compound  space group  case  theory  remark  result  experimental value
ScNiZnAl  Imm2, #44  -  GGA-PBEsol  -  average DOS within approximately ±0.4 eV of the Fermi level 0.459 states/eV per atom; polycrystalline shear modulus in the Voigt-Reuss-Hill approximation 50.83 GPa; Young's modulus E in the Hill approximation 133.6 GPa; isotropic Poisson ratio (VRH) 0.314; longitudinal sound speed in the polycrystalline material 5.766 km/s; v_t (polycrystal) 3.001 km/s  -
Ti2In  I4/mmm, #139  Pb_In center, site fraction 1/9  SOGGA  doubtful: it includes the strain energy of another functional's geometry  substitution energy E_sub 0.20 eV  -
rock-salt InAs  Fm-3m, #225  Pt_In center, site fraction 1/16  r2SCAN meta-GGA  -  cell parameter a 5.665 Å; average of the 6 shortest interatomic distances from the doping site 2.548 Å; volume change per atom -1.002 %  -
CaMg4Au2  P42/mnm  neutral Mg-on-Au antisite, 28-atom cell, from the pure elements  revTPSS  doubtful: it includes the strain energy of another functional's geometry  E_f 1.91 eV  -
HfSeTe  P3m1  Br substituting for Se (site 1 of 4), 1 in 16  r2SCAN meta-GGA  doubtful: it includes the strain energy of another functional's geometry  substitution energy E_sub 0.27 eV  -
PtZn7  Fm-3m, #225  -  r2SCAN meta-GGA  -  ΔE_f -0.17 eV/atom  -
Ba8SrPt4  P-1, #2  Ba_i^{0} center, 26 atoms per supercell  GGA-PBEsol  -  average DOS within approximately ±0.4 eV of the Fermi level 0.741 states/eV per atom  -
CaPt4Al6  P-6m2, #187  Pt_Ca^{0} center, 66 atoms per supercell  r²SCAN+SOC  -  average DOS within approximately ±0.4 eV of the Fermi level 0.365 states/eV per atom  -
Ag5Cu(10-10)  P-3m1, #164  t_film = 12.3 Å  HSE12s  -  computed band-gap energy 0.00 eV  -
LaU3As4  Pm-3m, #221  -  r2SCAN meta-GGA  -  average DOS within approximately ±0.4 eV of the Fermi level 0.991 states/eV per atom; degree of spin polarisation around E_F 79.52 %; max. atomic spin moment m_s 2.516 μB; UAs–LaAs mixing energy (Fm-3m endmembers as reference) 6.459 meV/atom  -
MgMoN2  P63/mmc, #194  Sc_Mg center, 25% Sc doping  r2SCAN meta-GGA  doubtful: the k-mesh, or the interpolation on it, may be too coarse  average of the 6 shortest interatomic distances from the doping site 2.178 Å  -
CaNi4Ga6  P-6m2, #187  -  GGA-PBEsol  -  Debye temperature Θ_D from the average sound velocity 355.3 K  -
ordered Mg0.5Zn0.5Se0.125Te0.875  Pmm2, #25  -  optPBE-vdW  -  volume 31.3 Å^3/atom  -
Ta3Se4(11-20)  P63/m, #176  t_film = 10.0 Å  PET-OMat-S (machine-learned potential)  -  surface energy γ 1.24 J/m2  -
KLaS2(11-20)  R-3m, #166  t_film = 4.2 Å  HSE06 hybrid DFT  -  computed band-gap energy 3.83 eV  KLaS2 (R-3m): band gap = 3.82 eV (doped, band edge in photoluminescence excitation)
Cs2TcBr4I2  I4/mmm, #139  -  r2SCAN meta-GGA  -  ΔE_f -1.20 eV/atom  -